Formula & Symmetry & Case & Theory & Remark & Result & measured \\
\hline
MgCd$_2$CuO$_4$ & Amm2 & - & LDA & - & total magnetic moment per atom 0.00 μB/atom & - \\
WSTe & R3m & +1.5% shear strain between [0001] and [1-100] & LDA & - & calculated minimum direct band gap 1.665 eV & - \\
Mn$_4$N & Pm$\bar{3}$m & - & r2SCAN+rVV10 & doubtful & volume 12.5 Å^3/atom & volume = 11.57 Å³/atom (diffraction) \\
TiSi & Cmmm & - & PET-OMAD-S (machine-learned potential) & - & volume 14.1 Å^3/atom & - \\